First-principles data

DFT-PBEsol gives InAlAsSb [Pm] a formation energy per atom of -0.17 eV atom⁻¹.

DFT-PBE predicts that KBaI₃ [Pnma] has a formation energy per atom of -1.80 eV atom⁻¹.

DFT-PBEsol predicts that K₆ZnS₄ [P6₃mc] (remark: doubtful) has a hole eff. mass (directional harmonic avg.) of 1.380 m0.

DFT-PBEsol gives InGaAl2N4 [P1] a calculated density of 5.179 g/cm^3, a mean nearest-neighbour distance of 1.931 angstrom, an a-axis length of 5.567 angstrom, a length of lattice vector b of 5.567 angstrom and a cell length c of 6.468 angstrom.

DFT-r2SCAN predicts that Zr₂TiPtSi₄ [Pm] has a volume of 16.1 Å^3/atom.

DFT (LDA) gives Cs₂In₂Br₃F₃ [R3m] (+3.6% biaxial strain in the (0001) plane, other dimensions held) a mean nearest-neighbour distance of 2.555 angstrom, a shortest In nearest-neighbour distance of 2.072 angstrom and a longest center-to-vertex distance in the In coordination polyhedron of 2.721 angstrom.

PET-OMat-S (machine-learned potential) predicts that Fe₂Cu₂InAl [P6̄m2] has a bulk elastic modulus of 111 GPa.

DFT (LDA) gives S [P3₁21] (remark: doubtful: it relaxed to a cell whose proportions differ from the given one's by over 8%) a CBM effective mass of 0.92 m0.

PET-OMat-S (machine-learned potential) predicts that TaAl5 [R-3c] has a volume of 16.4 Å^3/atom.

DFT-PBEsol gives In₂O [Pn3̄m] (on the lattice of Hg2O) a calculated band gap E_g of 0.00 eV.

PBE0@PBE gives BaPbZr2O6 [I4mm] (+1.6% biaxial strain in the (001) plane) (remark: doubtful: the k-points may have missed a band edge, or a crossing of bands) a calculated band gap E_g of 5.86 eV.

DFT-PBEsol predicts that La₂Mg₁₇ [R3̄m] (remark: without LO-TO splitting) has a highest optical phonon frequency at Γ of 323 1/cm.

PBE+D3(BJ) predicts that In₂NP [P4̄m2] has a volume of 20.5 Å^3/atom.

DFT-PBE gives ordered PdGe₀.₅Si₀.₅ [Pmn2₁] (+3% uniaxial strain along [010]) a longest center-to-vertex distance in the Si coordination polyhedron of 2.941 angstrom and an average Poisson strain of -1.120 %.

mBJ gives ordered Si₁.₅Ge₁.₅N₄ [Pm] (+1% biaxial strain in the (001) plane) a calculated band gap E_g of 4.28 eV.

HSE06@PBE gives ordered Sn₀.₅Ge₀.₅O₂ [C2/m] (on the lattice of SnSiO4) a calculated lowest direct bandgap of 4.115 eV.

DFT-PBE gives Ag3Mo [Fm-3m] (remark: not the ground state) a largest local spin magnetic moment μ_spin of 0.757 Bohr magnetons.

HSE06@PBE gives K₄AgAuSbAs [Cm] a calculated band gap E_g of 1.62 eV.

PET-MAD-S 1.6 (machine-learned potential) predicts that ZrTa₂ [I4/mmm] (+1.5% uniaxial strain along [001]) has a strain energy of 0.540 meV per atom and a tension-positive uniaxial stress of 0.560 GPa.

DFT-r2SCAN gives Ni₂Cr₂O₇ [C2/m] a largest local spin magnetic moment μ_spin of 1.620 Bohr magnetons.

SevenNet-l3i5 (machine-learned potential) predicts that Hg₂Ga [P6̄2m] has an elastic constant C11 of 28.58 GPa, an elastic constant C12 of 31.24 GPa, an elastic constant C13 of 24.55 GPa, an elastic constant C33 of 22.37 GPa and an elastic constant C44 of -0.64 GPa.

DFT-r2SCAN gives Mg2Sb2O7 [C2/m] a formation energy per atom of -2.04 eV atom⁻¹.

DFT-PBEsol gives NaAgBr₂ [P4/mmm] a calculated density of 5.031 g/cm^3, a mean nearest-neighbour distance of 2.882 angstrom, an a-axis length of 4.080 angstrom, a cell length c of 5.763 angstrom and a mean bond length between the Br site and its 6 nearest neighbours of 2.884 angstrom.

DFT-PBEsol gives LaBiSc₂O₆ [P3̄m1] a formation energy per atom of -2.96 eV atom⁻¹.

DFT-PBEsol gives MgSnO2 [P21/m] (+0.5% uniaxial strain along [010]) a hole eff. mass (directional harmonic avg.) of 1.206 m0, a strain energy of 0.002 meV per atom and a tension-positive uniaxial stress of 0.201 GPa.

TASK gives Ba₃O₂Te [I4/mmm] a calculated band gap E_g of 2.45 eV.

SevenNet-l3i5+D3(BJ) (machine-learned potential) predicts that KNbS₃ [R3m] has an elastic constant C11 of 81.52 GPa, an elastic constant C12 of 48.12 GPa, an elastic constant C13 of 46.16 GPa, an elastic constant C33 of 91.14 GPa and an elastic constant C44 of -3.17 GPa.

When Ga0.6Al0.4N (alloy, wurtzite, P63mc) is measured, the band gap is 4.22 eV (film, 295 K, optical transmission). DFT-r2SCAN gives ordered Ga₀.₆Al₀.₄N [R3m] (+1.5% biaxial strain in the (0001) plane, other dimensions held) a calculated lowest direct bandgap of 2.630 eV.

DFT-PBE predicts that K₂TaNbO₆ [Fm3̄m] has a volume of 13.0 Å^3/atom.

DFT-PBEsol gives Be5Pd [F-43m] (+1% biaxial strain in the (110) plane, other dimensions held) a density of states within about 0.2 eV of the Fermi energy of 0.151 states/eV per atom.

DFT-PBEsol predicts that TiIrO4 [Cmmm] (+1% uniaxial strain along [001]) has a density of states within about 0.2 eV of the Fermi energy of 0.374 states/eV per atom and a strain energy of 1.324 meV per atom.

r2SCAN+rVV10 gives RbV₂O₅ [Pmmn] a largest local spin magnetic moment μ_spin of 0.587 Bohr magnetons.